Simulation summary

EuOBr in P4/nmm, No. 129, +2.4% uniaxial strain along [001] by r2SCAN+D3(BJ) => volume 20.9 Å³/atom; vs lab value: unstrained EuOBr (P4/nmm): volume 20.57 Å³/atom (diffraction)
Ru2CoAl2 in I4/mmm, No. 139 by r2SCAN+rVV10 => volume 13.2 Å³/atom
ZrAuSb in Pnma, No. 62 by PET-OMat-S (machine-learned potential) => volume 22.0 Å³/atom
V4GaSi in P4/mmm, No. 123 by PET-MAD-S 1.6 (machine-learned potential) => volume 13.3 Å³/atom
Nb5Ga3C in P63/mcm, No. 193 by DFT-PBEsol => volume 15.1 Å³/atom
Y2In4O9 in Cm, No. 8, +1% biaxial strain in the (001) plane by PET-MAD-S 1.6 (machine-learned potential) => volume 12.9 Å³/atom
SrCaAg2AsP in P-3m1, No. 164, -1.5% biaxial strain in the (0001) plane by SevenNet-0 (machine-learned potential) => volume 22.9 Å³/atom
ordered Hg0.4Cd0.6Te in R3m, No. 160, -1% biaxial strain in the (11-20) plane by DFT-PBEsol => volume 34.0 Å³/atom
Sc4CoPt3 in Pmm2, No. 25 by MACE-MPA-0 (machine-learned potential) (remark: doubtful: it relaxed to a cell whose proportions differ from the given one's by over 8%) => volume 18.5 Å³/atom
Sc5RhPd4 in P4/mmm, No. 123, +1% biaxial strain in the (100) plane by DFT-r2SCAN => volume 17.9 Å³/atom
C3H2F6O4S2 in P21, No. 4, at 4 GPa by rVV10 => volume 10.4 Å³/atom; vs lab value: C3H2F6O4S2 (P21) at ambient pressure: volume 13.13 Å³/atom (294 K, diffraction)
SnSi2O6 in C222, No. 21, -2.4% biaxial strain in the (001) plane by rigid-ion Morse (force field) => volume 16.5 Å³/atom